At the DFT (LDA) level, CaCdO2 (P4/mmm) (+3.6% equibiaxial strain in (001), other strain components zero) shows an energy relative to the unstrained cell of 29.86 meV/atom and a mean in-plane stress, positive in tension of 9.613 GPa.
At the optB86b-vdW level, Ba2BiNbO6 (P4/mmm) (remark: doubtful: it includes the strain energy of another functional's geometry) shows a formation energy of -2.5 eV/atom.
According to SevenNet-0 (machine-learned potential), MgCdCu2O4 (P3m1) has a volume of 13 Å³/atom.
At the DFT-PBE level, Ba2ZrNbO6 (P4/mmm) (-2% uniaxial strain parallel to [100]) shows a volume of 14 Å³/atom.
At the RPBE+D3 level, CsCuO (Cmcm) shows a formation energy of -0.9 eV/atom.
According to DFT (LDA), CsPbI3 (Pm-3m) (on the lattice of CsPbBr3) has a shear modulus (Hill average) of 14.12 GPa, a Young's modulus (Hill average) of 38.43 GPa, an elastic constant C11 of 110.9 GPa, an elastic constant C12 of 13.79 GPa, an elastic constant C44 of 4.04 GPa and a Poisson's ratio (Hill average) of 0.361.
At the DFT-PBE level, HfTiN (Pmn2_1) (-1.6% uniaxial strain parallel to [010]) shows a density of states within about 0.2 eV of the Fermi level of 0.481 states/eV per atom.
At the DFT-PBEsol level, Ga3N2As (P3m1) shows a lattice constant a of 3.423 Å, a lattice constant c of 17.29 Å, a density of 5.908 g/cm³ and a mean distance to the nearest neighbour of 2.052 Å.
At the DFT-PBE level, Sc5NiSb9 (P4/n) shows a largest spin moment on one atom of 0.000 μB.
According to PET-OMAD-S (machine-learned potential), ZrTiO4 (Cmmm) (-1.6% biaxial strain in the (100) plane) has a lowest optical phonon at the zone centre (negative if imaginary) of -35.17 cm⁻¹.
At the DFT-PBE level, K4SbTaO6 (P3) (-1.5% uniaxial strain parallel to [0001]) shows a volume of 18 Å³/atom.
At the vdW-DF level, MgZn2O3 (Imm2) shows a hole mass (harmonic mean over directions) of 0.728 m_e.
In the lab, unstrained InSb (zinc blende, F-43m) shows a highest zone-centre phonon of 180 cm⁻¹ (Raman spectroscopy). At the MACE-MPA-0 (machine-learned potential) level, wurtzite InSb (under biaxial strain of -1% in the (11-20) plane) (remark: without LO-TO splitting) shows a highest zone-center phonon of 176 cm-1.
According to MACE-MPA-0+D3(BJ) (machine-learned potential), HgZnSeTe (R3m) (fixed CdZnSeTe cell) (remark: without LO-TO splitting) has a highest zone-center phonon of 174 cm-1.
At the DFT-PBEsol level, B2 MgAu (Pm-3m) shows a density of states within about 0.2 eV of the Fermi level of 0.271 states/eV per atom, a mean Fermi velocity of 13.05 10⁵ m/s, a Drude plasma energy (mean over directions) of 8.836 eV and a resistivity times mean free path, ρλ (mean over directions) of 8.734 10⁻¹⁶ Ω m².
According to LAK, RuCoSi4 (R-3m) (remark: doubtful: it includes the strain energy of another functional's geometry) has a formation energy of -0.2 eV/atom.